1. CsLi2Cl3 [Pbcn]: r2SCAN+rVV10 pressure coefficient of the band gap dE_g/dP 197 meV/GPa, computed band-gap deformation potential dE_g/d ln V -4.17 eV, computed direct-gap volume deformation potential aV -4.17 eV, K 21.1 GPa
2. C28H16N10NiS4 [I-4]: HSE06 computed band-gap energy 2.23 eV
3. Rb2H2Te [C2/c]: r2SCAN+rVV10 average Bader volume per Rb atom 31.9 Å^3, average Bader volume per H atom 10.9 Å^3, average Bader volume per Te atom 65.2 Å^3
4. Ti3Mo2Rh [P4/mmm]: r²SCAN minimum Ti–Mo interatomic distance 2.70 Å, minimum Ti–Rh interatomic distance 2.71 Å
5. Ba3Pd2Ga3 [Cmcm]: r²SCAN bulk resistivity times mean free path along the axis where the product is largest 44.9 ×10⁻¹⁶ Ω m²
6. CaCr2O4 [Cmcm]: r2SCAN+U maximum sphere-projected spin moment 2.39 μ_B, energy difference E_non-AM − EAM between the most stable non-altermagnetic and altermagnetic orders -19 meV per magnetic atom [experiment: CaCr2O4 (Pnma): ordered moment = 2.88 μB (for Cr, 1.5 K, neutron powder diffraction)]
7. SnIrTe4 [C2/m]: r2SCAN+rVV10 bulk modulus 50 GPa
8. LiCu(SO4)(OH) [P21/m]: r²SCAN minimum H–O interatomic distance 0.97 Å, minimum S–O interatomic distance 1.45 Å, minimum Li–O interatomic distance 1.88 Å, minimum Cu–O interatomic distance 1.90 Å
9. SrInGe [C2/m]: r²SCAN bulk modulus 44 GPa
10. Ca2ZnRhO5 [Cmc21]: HSE06 computed direct gap Eg^dir 1.33 eV
11. NbVIr2 [P4/mmm]: r²SCAN ΔHf -0.58 eV atom⁻¹
12. Ca3PbTi4O12 [Pm]: r²SCAN occupation n_6s per Pb atom 1.9, band center ε_6s − E_VBM of occupied Pb states -5.14 eV, occupation n_6p per Pb atom 0.9, band center ε_6p − E_VBM of occupied Pb states -3.72 eV, occupation n_3d per Ti atom 2.0, band center ε_3d − E_VBM of occupied Ti states -3.76 eV